Calculations on Mn2CoAl3 (P4/mmm, No. 123) with rSCAN yield a magnetic moment per atom of 0.82 μB/atom.
Calculations on Ni5PdSi3 (Amm2, No. 38) with MACE-MPA-0 (machine-learned potential) yield a volume of 11.6 Å^3/atom.
Calculations on AgNCO (P-1, No. 2) with HSE06+D3 yield a volume of 15.7 Å^3/atom.
Calculations on CeIrAl4Si2 (P4/mmm, No. 123) with DFT-PBEsol (remark: doubtful: the average over energy may be far from the value at the Fermi level itself, and can even change the other way) yield a DOS near EF (about ±0.2 eV) of 0.988 states/eV per atom.
Calculations on C16H11ClO (P1) (+0.5% biaxial strain in the (001) plane) with rVV10 yield a volume of 10.0 Å^3/atom. As measured, unstrained C16H11ClO (P1) has a volume of 10.22 Å³/atom (100 K, diffraction).
With DFT (r2SCAN), we obtain for Nb6NiPt (Pm-3) a calculated energy band gap of 0.00 eV.
Calculations on Ge4Si5C3 (Cm) with DFT (r2SCAN) (remark: doubtful) yield a shortest bond length from Ge to its first coordination sphere of 1.806 angstrom and a maximum first-shell bond length around germanium of 3.287 angstrom.
With r²SCAN+D3(BJ), we obtain for Hf4ZrS6Se4 (P3m1, No. 156) a calculated energy band gap of 0.86 eV.
Calculations on MgBe3Se4 (P-43m, No. 215) (biaxially strained by +3% in the (001) plane) with DFT (r2SCAN) yield a volume of 19.9 Å^3/atom.
With PET-OMat-S (machine-learned potential), we obtain for Al2S3 (C2/c) a volume of 18.2 Å^3/atom.
Calculations on AuAl (P2_13, No. 198) with HISS+SOC yield a calculated energy band gap of 0.00 eV. In the lab, AuAl (phase not stated) shows a band gap of 0 eV (metallic, no gap).
With DFT-PBEsol, we obtain for ordered Mg0.5Hg0.5Se (R3m, No. 160) (remark: doubtful: the gap is so narrow that the bands may be inverted) a reciprocal of the direction-averaged inverse hole effective mass of 0.086 mₑ.
Calculations on ordered W0.75Mo0.25O3 (I4mm, No. 107) (under uniaxial strain of +1.2% in the [100] direction) with TASK (remark: doubtful) yield an optical extinction coefficient at a wavelength of 589 nm of 0.190.
Calculations on AlN (F-43m, No. 216) (3 GPa) with vdW-DF-cx (remark: doubtful) yield a reciprocal of the direction-averaged inverse hole effective mass of 0.674 mₑ.
With DFT (r2SCAN), we obtain for Zr2MoC2 (P-6m2, No. 187) an enthalpy of formation of -0.60 eV/atom.
With DFT (r2SCAN), we obtain for ordered Ga0.8Al0.2Sb (Cm, No. 8) (biaxially strained by -0.8% in the (11-20) plane) a strain energy of 1.464 meV per atom and a mean in-plane stress σ∥ (positive = tensile) of -0.953 GPa.